First-principles data

ottemannite Sn2S3 (Pnma) (+3% biaxial strain in the (010) plane, other dimensions held) was studied in LDA (remark: doubtful), where its electron band mass equals 0.68 m₀.
Cd2SeTe (C222) (C222 order) was studied in PBE+D3, where its calculated energy band gap equals 0.66 eV.
Mg5SSe2Te2 (Imm2) was studied in PBEsol, where its V/N equals 28.0 Å³ per atom.
Within PBEsol, orthorhombic GeHf₂O₈Zr (Cmmm) is found to have an electron band mass of 0.68 m₀.
Within PW91, Li2AgAuPd2O4 (Pmm2) (+2% biaxial strain in the (100) plane) (remark: doubtful: the gap is so narrow that the bands may be inverted) is found to have an electron band mass of 0.73 m₀.
rock-salt VC (Fm-3m) (-1% biaxial strain in the (001) plane) was studied in rev-vdW-DF2, where its V/N equals 8.8 Å³ per atom. Experimentally, unstrained VC (Fm-3m) has a volume of 9.14 Å³/atom (diffraction).
orthorhombic ordered Ba₀.₅Sr₀.₅HfO₃ (Amm2) was studied in HSE06@PBE, where its calculated minimum vertical band gap equals 5.730 eV.
rhombohedral Co₃PtSi₄ (R3) was studied in r²SCAN (remark: doubtful: it includes the strain energy of another functional's geometry), where its ΔH_f equals -0.38 eV atom⁻¹.
Within WC, hexagonal FH₂La (P6/mmm) (uniaxial strain ∥ [11-20]: +2%) is found to have a calculated minimum vertical band gap of 2.341 eV.
Within PBEsol, tetragonal ordered Sc₀.₂₅In₀.₂₅Al₀.₅N (I-4) is found to have a ΔH_f of -1.11 eV atom⁻¹.
tetragonal ordered Mg₀.₅Hg₀.₅S (P-4m2) was studied in PBEsol, where its softest optical mode frequency at q = 0 (negative if unstable) equals 52.89 1/cm.
tetragonal ordered Cs₀.₅Rb₀.₅PbBr₃ (P4/mmm) was studied in PBEsol, where its V/N equals 40.6 Å³ per atom.